| Crystal | Symmetry | System | Method | Volume [Å^3/atom] | lab value |
|---|---|---|---|---|---|
| ordered AlP₀.₅Sb₀.₅ | No. 115 | - | PET-OMAD-S (machine-learned potential) | 24.4 | - |
| LiF (lithium fluoride) | No. 225 | +3% uniaxial strain along [001] | PET-MAD-S 1.6 (machine-learned potential) | 8.2 | unstrained LiF (Fm-3m): volume 8.17 Å³/atom (diffraction) |
| rock-salt hafnium(III) nitride | - | - | PBEsol | 11.4 | volume 11.53 Å³/atom (diffraction) |
| ordered Si₀.₅Ge₀.₅O₂ | No. 109 | - | PET-OMAD-S (machine-learned potential) | 8.6 | - |
| SnSi3 | R3m | - | GFN1-xTB (tight binding) | 24.1 | - |
| C15 MgCu₂ | - | - | PBE | 14.6 | volume 14.42 Å³/atom (diffraction) |
| WTaGe₂Si₂ | No. 123 | - | PBEsol | 14.6 | - |
| 3R-calcium disilicide | No. 166 | +1.2% uniaxial strain along [11-20] | PBEsol | 22.0 | unstrained CaSi2 (P-3m1): volume 22.25 Å³/atom (diffraction) |
| rock-salt silver monochloride | - | - | PBE+D4 | 21.3 | volume 21.33 Å³/atom (diffraction) |
| TiMo₃Al₂C₂ | No. 156 | - | r2SCAN | 13.3 | - |
| rock-salt zirconium(IV) carbide | - | - | PBE | 13.0 | volume 12.98 Å³/atom (298 K, diffraction) |
| GaBP₂ | No. 156 | +1% biaxial strain in the (0001) plane | SevenNet-l3i5 (machine-learned potential) | 16.1 | - |
| OsAl₂ | No. 139 | -1% biaxial strain in the (110) plane | SevenNet-l3i5 (machine-learned potential) | 13.9 | - |
| B₂NAs | No. 115 | +2% biaxial strain in the (100) plane | GFN1-xTB (tight binding) | 9.9 | - |
| CsAu3Se2 | P-3m1 | - | WC | 29.6 | volume 29.64 Å³/atom (diffraction) |
| ZrMo₂ Laves phase | - | - | vdW-DF-C09 | 17.9 | volume 18.36 Å³/atom (diffraction) |
| SrPb | No. 123 | - | PBEsol | 32.6 | SrPb (Cmcm): volume 35.66 Å³/atom (diffraction) |
| TaW2Ti | Pmmm | - | PBEsol | 16.1 | - |
| zinc-blende BP | F-43m | - | LDA | 11.3 | volume 11.68 Å³/atom (diffraction) |
| Ti₂CS | No. 194 | at 5 GPa | PBEsol | 11.8 | Ti2CS (P63/mmc) at ambient pressure: volume 12.49 Å³/atom (diffraction) |
| ordered CuBr₀.₂₅Cl₀.₇₅ | No. 215 | - | GFN1-xTB (tight binding) | 21.7 | - |
| SrCd2Si2 | P-3m1 | - | PBEsol | 24.4 | - |
| Hf3TaC4 | Pm-3m | - | PBEsol | 11.8 | - |
| ScGaAlN₃ | No. 107 | - | SCAN | 9.8 | - |
| LiI | Fm-3m | +2% uniaxial strain along [001] | PBE+SOC | 27.6 | unstrained LiI (Fm-3m): volume 27.00 Å³/atom (diffraction) |
| TaN | P-62m | - | r2SCAN | 11.4 | volume 11.34 Å³/atom (diffraction) |
| VCr₃ | No. 225 | - | SCAN | 11.5 | - |
| IrAl₂ | No. 123 | - | PBE | 17.4 | - |
| zinc-blende GaSb | F-43m | - | LDA | 27.6 | - |
| half-Heusler TiCoAs | - | - | PBEsol | 14.2 | - |
| CsHgBr₃ | No. 221 | - | SCAN | 34.9 | volume 38.42 Å³/atom (diffraction) |
| ordered Al₀.₅In₀.₅P | No. 115 | - | PBE | 23.4 | - |